DFT results

cubic SbNa$_3$ / PBE+D3(BJ) / volume: 24.9 Å^3/atom [expt.: SbNa3 (P63/mmc): volume 29.48 Å³/atom (diffraction)]
H$_4$MnO$_2$Br$_2$ (space group C2/m), uniaxial strain ε = +3% along [010] / LDA+U (remark: not the ground state) / magnetic moment per atom: 0.56 Bohr magnetons per atom